At the PET-MAD-S 1.6 (machine-learned potential) level, hexagonal niobium diboride (+2% uniaxial strain along [11-20]) shows a volume of 9.4 Å³ per atom.

Experimentally, Zn (P63/mmc) has a volume of 15.21 Å³/atom (diffraction). According to PET-MAD-S 1.6 (machine-learned potential), hexagonal close-packed zinc (remark: doubtful: it relaxed to a cell whose proportions differ from the given one's by over 8%) has a volume of 15.1 Å³ per atom.

At the PET-OMAD-S (machine-learned potential) level, Sc3AlN4 (space group Pm-3m) shows a volume of 10.6 Å³ per atom.

Experimentally, BaS (Fm-3m) has a volume of 32.58 Å³/atom (diffraction). At the revTPSS level, rock-salt barium sulfide (space group Fm-3m) shows a volume of 33.0 Å³ per atom.